Computed values

Task: estimate the PBEsol result for 8H-SiC in P6_3mc, no. 186 ((0001)-plane biaxial strain: +1%).
Answer: strain-induced change in total energy 3.778 meV/atom and ⟨σ∥⟩ (tension positive) 5.711 GPa

Q: What does PBE+D3(BJ) give for NaSb2NbO6 in P4mm, no. 99?
A: The a-axis lattice constant is 3.857 angstrom, the c is 9.685 angstrom, the ρ is 5.249 g/cm3 and the avg. NN distance rNN is 2.081 angstrom.

Task: estimate the PBEsol result for FeCoNi in P2/m, no. 10 (+0.8% uniaxial deformation along [001]).
Answer: magnetization M 1.66 μB/atom
As measured, unstrained Fe0.3333Co0.3333Ni0.3333 (alloy, Fm-3m) has a saturation moment per atom of 1.7 μB (5 K, SQUID magnetometry).

Q: What does PBEsol give for HfTa2W2C5 in Imm2, no. 44 (-1.2% uniaxial deformation along [010])?
A: The mean atomic volume is 10.8 Å³/atom.

Q: What does PBEsol give for W7Mo in P-4m2 (+1% uniaxial strain along [110]) (remark: doubtful)?
A: The N(E) within ~0.2 eV of EF is 0.397 states/eV per atom.

Task: estimate the HSE06@PBE result for cubic CaF2.
Answer: calculated min. direct gap 9.489 eV
As measured, it has a smallest direct gap of 11.7 eV (fluorite, single crystal, Γ15-Γ1 interband transition, above exciton peak, reflection spectra).

Task: estimate the PBE result for Si4GeC2Sn in Pm (+3% biaxial strain in the (100) plane).
Answer: N(E) within ~0.2 eV of EF 0.237 states/eV per atom

Task: estimate the PBEsol result for Cd2AsCl in P3m1, no. 156 (+2% uniaxial deformation along [0001]).
Answer: lowest optical phonon frequency at Γ (imaginary shown as negative) 29.70 cm⁻¹

Task: estimate the PBEsol result for ferroelectric LiNbO3 in R3c (-1.5% biaxial strain in the (10-10) plane, other dimensions held).
Answer: lowest optical phonon frequency at Γ (imaginary shown as negative) 154.2 cm⁻¹, average high-frequency dielectric constant 5.564 and isotropically averaged refractive index n(λ → ∞) 2.359
Experimentally, unstrained LiNbO3 (R3c) has an electronic permittivity of 4.5 (single crystal, at 1060 nm, square of refractive index at 1.06 um) and a refractive index of 2.2 (average index).

Q: What does Stillinger-Weber (force field) give for wurtzite CdTe in P63mc (remark: without LO-TO splitting)?
A: The highest phonon wavenumber at q = 0 (without LO–TO splitting) is 204 cm⁻¹.
Experimentally, CdTe (F-43m) has a highest zone-centre phonon of 141 cm⁻¹ (Raman scattering).

Q: What does PBE+U give for MgNiF4 in Cmmm, no. 65?
A: The lowest optical phonon frequency at Γ (imaginary shown as negative) is 71.86 cm⁻¹.

Q: What does TPSS give for Nb2CAs MAX phase in P6_3/mmc, no. 194 (+1.5% (0001) biaxial strain, out-of-plane dimension fixed)?
A: The N(E) within ~0.2 eV of EF is 0.344 states/eV per atom.

Q: What does PET-MAD-S 1.6+D3(BJ) (machine-learned potential) give for CuAlTe2 in P3m1, no. 156 ((0001)-plane biaxial strain: -1%)?
A: The lowest optical phonon frequency at Γ (imaginary shown as negative) is 40.94 cm⁻¹.

Task: estimate the PBE result for BiFeO3 in R3c, no. 161 (remark: not the ground state).
Answer: magnetization M 0.67 μB/atom
As measured, BiFeO3 (perovskite) has a saturation moment per atom of 0.01 μB (in a saturating field, 5 K, weak ferromagnetism of canted antiferromagnet, epitaxial film, SQUID magnetometry).

Task: estimate the rev-vdW-DF2 result for SnTe in Cmcm, no. 63 (-1% uniaxial deformation along [100]).
Answer: a-axis lattice constant 4.465 angstrom, b 12.39 angstrom, c 4.594 angstrom, ρ 6.438 g/cm3, avg. NN distance rNN 2.947 angstrom and smallest first-neighbour distance of tellurium 2.947 angstrom
Experiment gives unstrained SnTe (cubic, Fm-3m) a density of 6.451 g/cm³ (single crystal, 250 K).

Task: estimate the AM05 result for MnBi in P63/mmc (+2.4% biaxial strain in the (0001) plane).
Answer: N(E) within ~0.2 eV of EF 0.478 states/eV per atom, mean magnitude of the group velocity on the Fermi surface 5.253 10⁵ m/s, electron spin polarization in an energy window around EF 4.41 %, maximum spin magnetic moment on a single atom 3.507 Bohr magnetons and ⟨σ∥⟩ (tension positive) 2.678 GPa
In the lab, unstrained MnBi (P63/mmc) shows an ordered moment of 3.5 μB (single crystal, for Mn, 300 K, single-crystal neutron diffraction).